Simulation summary

When As_{Sn} in Ni3Sn (P6_3/mmc) (1/6 substitution) is calculated with MACE-MPA-0 (machine-learned potential), the energy of substitution is 0.37 eV.
When a sheet of WSeS is calculated with WC, the calculated band-gap energy is 1.79 eV.
We ran PBEsol on the (100) surface of KAlF4 (I-4m2) (18.3 Å film) and found that its specific surface energy is 0.18 J/m2.
We ran PET-OMAD-S+D3(BJ) (machine-learned potential) on epsilon-indium sulfide and found that its ΔE_f is -0.69 eV atom⁻¹. In the lab, In2S3 (I41/amd) shows a formation enthalpy of -85 kcal/mol, or -0.737 eV/atom (298 K).
We ran PBE on RuMo (R-3m) and found that its lattice parameter a is 2.763 angstrom, its c is 13.48 angstrom, its ρ_calc is 11.02 g/cm^3, its mean nearest-neighbour (NN) spacing is 2.755 angstrom and its closest atom–atom distance is 2.755 angstrom.
We ran LDA on Cs2PdHgCl6 (I4/mmm) and found that its ε_∞ (isotropic average) is 4.411 and its long-wavelength index of refraction (isotropic average) is 2.100.
When marcasite-type osmium diphosphide(010) surface (Pnnm) (11.8 Å thin film) is calculated with HSE06, the CBM depth below vacuum is 4.66 eV.
We ran SCAN on Ti2N2S (Cmc2_1) (remark: doubtful: it includes the strain energy of another functional's geometry) and found that its ΔE_f is -1.48 eV atom⁻¹.
We ran LDA on neutral Nb_{C} (site 4 of 4) in VTa2NbC4 (Pmm2) (periodic cell with 32 atoms) and found that its electronic DOS in a window of about ±0.4 eV centered on the Fermi energy is 0.403 states/eV per atom.
We ran LDA on a neutral P vacancy (next to 1 Ga and 3 In) in In3GaP4 (Amm2) (32-atom cell) and found that its calculated maximum gap around the Fermi energy is 0.575 eV and its calculated highest occupied to lowest unoccupied eigenvalue gap is 0.000 eV. Measurements on In0.75Ga0.25P (P63mc) find a band gap of 1.6 eV (nanostructure, 10 K, photoluminescence assigned to band-to-band emission).
We ran r2SCAN on FeCo3(11-20) surface (P-6m2) (7.4 Å thin film) and found that its net spin moment is 2.07 Bohr magnetons per atom.
When magnesium orthogermanate (I-42d) is calculated with MACE-MPA-0+D3(BJ) (machine-learned potential), the ΔE_f is -2.51 eV atom⁻¹.
We ran PBE on the (100) surface of ZrNiSi2 (Pmn21) (9.7 Å film) and found that its specific surface energy is 1.33 J/m2.
When calcium fluoride(010) surface (Pmc2_1) (16.7 Å thin film) is calculated with vdW-DF-cx, the calculated E_g (direct) is 5.657 eV. As measured, bulk CaF2 (Fm-3m) has a smallest direct gap of 12.1 eV (far-UV reflectance).
We ran r2SCAN on S_{Cl} in magnesium chloride (P4_2/mnm) (-1% (001) epitaxial strain, dopant fraction 1/16) and found that its net μ_spin per cell is 1 Bohr magnetons and its largest on-site spin moment is 0.543 Bohr magnetons.
When a (0001) thin film of Pb3Sn (roughly 11 Å in thickness, outermost Pb sites occupied by Ge) is calculated with PBEsol, the workfunction is 4.46 eV.
When Ga2AlPAs2(100) surface (I-4m2) (4.0 Å thin film) is calculated with PBEsol, the mean nearest-neighbour (NN) spacing is 2.351 angstrom, the film thickness t from the outermost nuclear positions is 3.222 angstrom and the closest atom–atom distance is 2.282 angstrom.
When nickel monoaluminide (R-3m) is calculated with PET-OMat-S (machine-learned potential), the atomic volume is 12.0 Å3/atom. In the lab, NiAl (Pm-3m) shows a volume of 11.96 Å³/atom (diffraction).
When δ′-niobium nitride(11-20) surface (8.9 Å thin film) is calculated with PET-OMAD-S (machine-learned potential), the specific surface energy is 2.53 J/m2.
When Be3La2P4 (P-6m2) is calculated with PBE, the atomic volume is 22.3 Å3/atom.
When the (110) surface of CrCo2Al (Fm-3m) (6.0 Å film) is calculated with WC (remark: doubtful), the electronic DOS in a window of about ±0.2 eV centered on the Fermi energy is 1.071 states/eV per atom, the degree of spin polarisation around E_F is 30.17 % and the largest on-site spin moment is 2.301 Bohr magnetons.
We ran rev-vdW-DF2 on WZ gallium arsenide and found that its calculated highest occupied to lowest unoccupied eigenvalue gap is 0.000 eV.
When neutral Li_{i} in CsGaTe2 (C2/c) (32-atom supercell, referenced to the pure elements) is calculated with r2SCAN+rVV10 (remark: doubtful: it includes the strain energy of another functional's geometry), the formation energy is 0.32 eV.
We ran MACE-MPA-0 (machine-learned potential) on Bi_{Si} (site 1 of 2) in GeSi5N8 (I-4) (1/10 substitution) and found that its energy of substitution is 5.27 eV.